At the DFT (PBE) level, ordered InP$_{0.5}$Sb$_{0.5}$ (space group P3m1) shows a lowest optical-branch frequency at the BZ center (negative for an imaginary mode) of 35.32 cm^-1.

According to HSE06@PBE, a freestanding sheet of CdI2-type MgI$_{2}$ (3 ML) has a calculated lowest direct bandgap of 4.856 eV.

At the HSE06 hybrid DFT level, the (11-20) surface of MgCdSSe (space group R3m) (8.3 Å film) shows an electron affinity of 3.6 eV.

At the DFT (PBE) level, the (10-10) surface of WN (space group P63mc) (5.1 Å film) shows a surface energy per unit area of 1.0 J/m2.

According to DFT (PBE), a (100) slab of AuCd-type MoPt (6.8-Å-thick slab) has a surface energy per unit area of 2.3 J/m2.

When Th2Ga (I4/mcm) is measured, a = 7.481, c = 5.95 Å (diffraction). According to r2SCAN meta-GGA, Th2Ga (space group I4/mcm) has a cell length a of 7.539 angstrom and a c-axis length of 5.852 angstrom.

At the PET-OMat-S (machine-learned potential) level, HfMoSi (space group Pnma) shows a heat of formation of -0.7 eV per atom.

According to WC, the (10-10) surface of Ba2TiNbS6 (space group P-3m1) (17.5 Å film) has an E$_{vac}$ − E$_{F}$ of 3.6 eV.

According to DFT (PBEsol), Li incorporated on the Cu sublattice (Li$_{\mathrm{Cu}}$) in CuSnO$_{2}$ (space group P4/nmm) (12.5% Li substitution) has a cell length a of 3.796 angstrom, a c-axis length of 8.857 angstrom, a ⟨d⟩ from the doped site to its 4 NNs of 1.988 angstrom and a volume change per atom of 0.750 %.

At the r2SCAN meta-GGA level, a neutral missing Sn atom (v$_{\mathrm{Sn}}$) (site 2 of 3) in ordered Sn$_{0.375}$Ge$_{0.625}$ (space group P3m1) (in the tin-rich limit, using a cell of 32 atoms) (remark: doubtful: it includes the strain energy of another functional's geometry) shows a defect formation energy of 2.7 eV.

At the revPBE+D3(BJ) level, O incorporated on the F sublattice (O$_{\mathrm{F}}$) (4-fold site) in ordered Mg$_{0.5}$Cd$_{0.5}$F$_{2}$ (space group Cmmm) (25% O-doped, +1.5% (010) epitaxial strain ({110} in tetragonal indexing)) shows a calculated largest gap near E$_{F}$ of 2.197 eV and a calculated highest occupied to lowest unoccupied eigenvalue gap of 0.972 eV.

At the r2SCAN meta-GGA level, a freestanding sheet of ordered Hf$_{0.25}$Zr$_{0.75}$S$_{0.5}$SeTe$_{0.5}$ shows an ionization potential of 5.4 eV.

At the PBE+D3 level, a (11$\bar{2}$0) slab of BeSiP$_{2}$ (space group R3m) (5.4-Å-thick slab) shows an E$_{vac}$ − E$_{F}$ of 5.4 eV.

In experiments on SrSnO3 (Pnma), the band gap is 4.0 eV (approximate value). According to DFT (PBE), cubic SrSnO3 (space group Pm-3m) (remark: doubtful) has a calculated VBM–CBM gap of 1.0 eV.

According to r2SCAN meta-GGA, TiGeO$_{4}$ (space group Cmmm) has a calculated largest gap near E$_{F}$ of 1.712 eV and a calculated highest occupied to lowest unoccupied eigenvalue gap of 1.712 eV.

According to DFT-LDA, a (010) film of Sn2GeSi (about 8 Å thick (on the ordered crystal's own axes), with Pb for the outermost Ge) has an E$_{vac}$ − E$_{F}$ of 4.3 eV.

According to r2SCAN meta-GGA, As incorporated on the Sn sublattice (As$_{\mathrm{Sn}}$) in ordered Sn$_{0.125}$Ge$_{0.625}$Si$_{0.25}$ (space group P3m1) (sublattice concentration 1/4) has a cell length a of 4.020 angstrom, a c-axis length of 13.25 angstrom, a ⟨d⟩ from the doped site to its 4 NNs of 2.509 angstrom and a volume change per atom of -1.078 %.

At the DFT (PBE) level, a (010) slab of NbW (space group Cmme) (9.1-Å-thick slab) shows an E$_{vac}$ − E$_{F}$ of 4.6 eV.

According to PET-MAD-S 1.6 (machine-learned potential), CsBrF$_{6}$ (space group R$\bar{3}$) has a heat of formation of -1.6 eV per atom.

As measured, the (10-10) surface of GaN (P63mc) has an electron affinity of 4.06 eV ((10-10) face, scanning tunnelling spectroscopy in vacuum). According to HSE06@PBE, a (10$\bar{1}$0) slab of hexagonal GaN (5.6-Å-thick slab) has an electron affinity of 3.6 eV.

At the rigid-ion Morse (force field) level, a (110) slab of Li$_{2}$O (space group Fm$\bar{3}$m) (14.7-Å-thick slab) shows a surface energy per unit area of 0.9 J/m2.

At the DFT (PBE) level, Pd substituting for Pt in CoPt2Cu (space group Pmmm) (25% Pd) shows an electronic density of states near the Fermi level (within about 0.4 eV) of 0.976 states/eV per atom, a spin polarisation near the Fermi level of -53.20 %, a total spin moment m$_{s}$ of the cell of 5.23 Bohr magnetons and a maximum local spin moment of 2.008 Bohr magnetons.

According to DFT (PBEsol), InScAl$_{2}$O$_{6}$ (space group R3) has a cell volume per atom of 10 Å³ per atom.

According to HSE06 hybrid DFT, a neutral missing Pb atom (v$_{\mathrm{Pb}}$) in ordered PbHf$_{0.5}$Ti$_{0.5}$O$_{3}$ (space group Cm) (calculated in a cell of 30 atoms) has a calculated largest gap near E$_{F}$ of 2.503 eV and a calculated highest occupied to lowest unoccupied eigenvalue gap of 1.198 eV.